Calculated properties

PBEsol predicts that a two-dimensional crystal of monoclinic AgCuI$_{2}$ (P2$_{1}$/m) (layer number N = 1) has a calculated smallest direct gap of 1.709 eV.

HSEsol predicts that a two-dimensional crystal of 4H-tin disulfide (layer number N = 1) has a calculated smallest direct gap of 2.634 eV. Experimentally, bulk SnS2 (CdI2 type (C6), P-3m1) has a smallest direct gap of 2.88 eV (direct transition, optical absorption).

PBEsol gives triclinic Si$_{3}$GeAs$_{4}$O$_{2}$ (P1) a hole mass (harmonic mean over directions) of 0.537 m_e and an energy of mixing from Si2As2O and Ge2As2O in the Cmc21 structure of -2.231 meV/atom.

PBEsol gives a $\mathrm{Fe_{Al}}$ center (site 3 of 6) in triclinic Mn$_{4}$Al$_{11}$ (P$\bar{1}$) (1 out of 22) a net spin moment of the cell of 6.968 μB and a largest spin moment on one atom of 2.179 μB.

PBE predicts that the (100) surface of MoP2 (C2/m) (3.7 Å film) has a density of states within about 0.2 eV of the Fermi level of 0.641 states/eV per atom.

PBE+D3(BJ) gives a neutral $\mathrm{Va_{S}}$ center (site 5 of 6) in monoclinic W$_{3}$MoS$_{6}$Se$_{2}$ (Cm) (36-atom supercell) a calculated widest gap near the Fermi level of 0.484 eV and a calculated gap between filled and empty levels of 0.484 eV.

PBEsol gives tetragonal RuPd$_{2}$NiGe$_{2}$ (P$\bar{4}$m2) a lowest optical phonon at the zone centre (negative if imaginary) of 81.77 cm⁻¹.

PBE predicts that a neutral $\mathrm{Va_{S}}$ center in trigonal TaPtS$_{2}$Se$_{2}$ (P$\bar{3}$m1) (supercell size: 24 atoms, reference: pure elements) (remark: doubtful: it includes the strain energy of another functional's geometry) has a formation energy of 1.78 eV.

PBE gives the rock-salt zirconium nitride (001) surface (Fm$\bar{3}$m) (slab thickness = 15.9 Å) (remark: doubtful: it includes the strain energy of another functional's geometry) a surface energy of 1.36 J/m2.

PBE predicts that monoclinic InAlP$_{2}$ (Cm) has a density of 3.610 g/cm³, a mean distance to the nearest neighbour of 2.429 Å, a lattice constant a of 13.41 Å, a lattice constant b of 4.046 Å, a lattice constant c of 7.016 Å and a β of the conventional cell of 99.96 °.

r2SCAN predicts that trigonal CoPdNi (P3m1) has a density of states within about 0.4 eV of the Fermi level of 1.005 states/eV per atom, a spin polarisation near the Fermi level of -71.49 % and a largest spin moment on one atom of 2.145 μB.

PBEsol gives monoclinic Mn$_{2}$Fe$_{2}$Co (C2/m) a density of states within about 0.2 eV of the Fermi level of 1.368 states/eV per atom, a spin polarisation near the Fermi level of 15.22 % and a largest spin moment on one atom of 2.189 μB.

PBEsol predicts that a film, in (100) orientation, of Fe$_{2}$Ni$_{3}$ (parent-cubic {211} orientation, thickness of about 7 Å, with replacement of the outermost nickel by platinum) has a density of states within about 0.2 eV of the Fermi level of 1.113 states/eV per atom, a spin polarisation near the Fermi level of -66.17 % and a largest spin moment on one atom of 2.900 μB.

HSE06@PBE predicts that orthorhombic Li$_{2}$GeO$_{3}$ (lithium metagermanate) (Cmc2$_{1}$) has a calculated band gap of 5.66 eV. When it is measured, the optical gap is 6.0 eV.

PBE+D3(BJ) predicts that a neutral $\mathrm{Li_{i}}$ center in trigonal Ga$_{2}$CO (P3m1) (36-atom supercell) has a density of states within about 0.4 eV of the Fermi level of 0.095 states/eV per atom.

PBEsol+D3(BJ) gives a neutral $\mathrm{Va_{Te}}$ center (site 4 of 6) in monoclinic BiSb$_{3}$Te$_{6}$ (Cm) (30-atom supercell) a calculated gap between filled and empty levels of 0.149 eV.

PBEsol gives the (010) facet of orthorhombic TiSi (titanium monosilicide) (Cmmm) (slab thickness = 12.3 Å) a surface energy of 1.40 J/m2.

PBEsol gives a $\mathrm{O_{N}}$ center (site 8 of 8) in monoclinic Si$_{5}$GeN$_{8}$ (Cc) (1 out of 16) a substitution energy of 0.98 eV.

PBE+D3(BJ) gives a two-dimensional crystal of orthorhombic Sb$_{2}$Se$_{3}$ (antimony selenide) (Pnma) (layer number N = 1) (remark: doubtful) an electron effective mass of 0.14 m_e.

EAM (force field) gives orthorhombic ZrTa$_{2}$Au (Ama2) a shear modulus (Hill average) of 45.73 GPa, a Young's modulus (Hill average) of 125.2 GPa, a highest zone-centre vibration of the computed cell of 249.6 cm⁻¹ and an energy of mixing from Zr3Au and Ta3Au in the Pm-3n structure of -57.60 meV/atom.

r2SCAN predicts that CdBi2O6 (Pmn21) has a calculated band gap of 0.32 eV.

HSE06 predicts that 2H-tungsten diselenide (ε$_{biaxial}$ = +0.5%, strain plane (0001)) has a calculated widest gap near the Fermi level of 1.544 eV and a calculated gap between filled and empty levels of 1.544 eV. Experiment gives unstrained WSe2 (2H, P63/mmc) a band gap of 1.3 eV (time-resolved ARPES).

PBEsol predicts that the (0001) surface of SiSn (P63/mmc) (20.7 Å film, hydrogen-capped) has an electron affinity of 4.11 eV.

PBE+D3(BJ) predicts that trigonal WVS₃Se (P3m1) has a lattice constant a of 3.182 Å and a lattice constant c of 11.98 Å.

PBE predicts that the rhombohedral AgAl$_{6}$ (11$\bar{2}$0) surface (R$\bar{3}$) (slab thickness = 3.8 Å) (remark: doubtful: it includes the strain energy of another functional's geometry) has a surface energy of 0.88 J/m2.

LDA gives a $\mathrm{Cu_{Cd}}$ center in rhombohedral CdZnSn$_{2}$O$_{6}$ (R3) (1 out of 4) a lattice constant a of 5.347 Å, a lattice constant c of 14.11 Å, a mean distance from the doped site to its 6 nearest neighbours of 2.160 Å and a change in volume per atom of -1.584 %.

LDA gives the (010) facet of orthorhombic FeAs$_{2}$ (iron diarsenide) (Pnnm) (slab thickness = 8.8 Å) (remark: doubtful) a surface energy of 1.75 J/m2.

rigid-ion Morse (force field) predicts that tetragonal BaSrTiO$_{4}$ (I4mm) has a bulk modulus of 107 GPa.

r2SCAN predicts that a neutral In vacancy in Ni2MnIn (Fm-3m) (32-atom cell) has a density of states within about 0.4 eV of the Fermi level of 0.554 states/eV per atom, a spin polarisation near the Fermi level of -33.32 %, a net spin moment of the cell of 39.51 μB and a largest spin moment on one atom of 3.932 μB.

PBEsol predicts that a two-dimensional crystal of Ti$_{4}$S$_{4}$TeSe$_{3}$ (remark: doubtful) has an ionization potential of 5.62 eV.

r2SCAN gives a $\mathrm{S_{N}}$ center (site 3 of 4) in monoclinic ScInN$_{2}$ (P2/m) (1 out of 12) a lattice constant a of 5.712 Å, a lattice constant b of 3.301 Å, a lattice constant c of 8.083 Å, a mean distance from the doped site to its 6 nearest neighbours of 2.500 Å and a change in volume per atom of 5.082 %.

PBE gives Cs2AgAuO2 (Fmmm) an electron effective mass of 0.35 m_e.